| compound | symmetry | system | experimental value | functional | volume [Å³/atom] |
|---|---|---|---|---|---|
| Li3N | #191 | - | volume 11.36 Å³/atom (diffraction) | AM05 | 11 |
| Ti2ZrSe2Te4 | #156 | under biaxial strain of +0.8% in the (0001) plane | - | rVV10 | 28 |
| In2B2Al3As7 | R3m | - | - | DFT-LDA | 21 |
| ordered In0.375Ga0.625As | #160 | under 2 GPa | - | DFT (PBEsol) | 24 |
| Hf2Zr3N4 | #164 | under biaxial strain of +3% in the (0001) plane | - | SevenNet-l3i5 (machine-learned potential) | 14 |
| AuCl3 | #14 | - | volume 26.81 Å³/atom (diffraction) | r²SCAN+D3(BJ) | 26 |
| BiTaO4 | Cmc21 | - | BiTaO4 (Pnna): volume 13.72 Å³/atom (diffraction) | DFT (PBEsol) | 14 |
| ZrNbMo2S8 | P-6m2 | - | - | HSE06+D3(BJ) | 18 |
| Li2SiSe2S | #36 | - | - | vdW-DF2 | 23 |
| PbHfS3 | Pnma | - | volume 23.40 Å³/atom (diffraction) | hybrid DFT (HSE06) | 23 |
| SrPb3 | #166 | - | SrPb3 (P4/mmm): volume 30.84 Å³/atom (diffraction) | WC | 31 |
| Ba2PbS3 | P-3m1 | - | - | DFT-LDA | 29 |
| PbFCl-type BaFBr | - | - | volume 25.20 Å³/atom (diffraction) | WC | 25 |
| Ni2CdZn2Se5 | I-4m2 | - | - | DFT (r2SCAN) | 22 |
| Ti2Pt8Zn3InGa2 | #139 | - | - | DFT (PBEsol) | 15 |
| La5Y3Sb8 | R-3m | +1.5% biaxial strain in the (0001) plane | - | PET-OMAD-S (machine-learned potential) | 32 |
| zincblende MnTe | - | - | MnTe (P63/mmc): volume 25.25 Å³/atom (diffraction) | DFT (r2SCAN) | 32 |
| FeGe2 | #140 | - | - | DFT-LDA | 13 |
| Cr4ZrSe8 | #164 | without spin polarization | - | DFT (PBEsol) | 18 |
| MoP2 | #12 | uniaxially strained by -2.4% along [001] | - | DFT (r2SCAN) | 15 |
| YRh2AlGe | P4/nmm | - | - | SevenNet-0 (machine-learned potential) | 18 |
| RuSiO4 | Cmmm | - | - | DFT (PBEsol) | 9 |
| GeSiO4 | P-421m | -1.6% biaxial strain in the (100) plane | - | DFT (PBEsol) | 8 |
| La6YSe8 | Fm-3m | - | - | DFT (r2SCAN) | 30 |
| La3Au2Pb4 | #12 | - | - | DFT (PBEsol) | 28 |
| InAl3Te4 | P63mc | - | - | rev-vdW-DF2 | 32 |
| Zr2CuGa3 | R-3m | - | - | DFT (PBEsol) | 16 |
| Ni2CoGaO6 | #146 | - | - | DFT (PBEsol) | 9 |
| ordered In0.25Ga0.5Al0.25P | #111 | - | - | DFT (PBEsol) | 21 |
| L12 TiPd3 | - | - | volume 13.94 Å³/atom (diffraction) | DFT (r2SCAN) | 15 |
| TaNbWMo | Imm2 | - | - | PET-MAD-S 1.6 (machine-learned potential) | 17 |
| HfCuSi | #194 | - | - | DFT-LDA | 15 |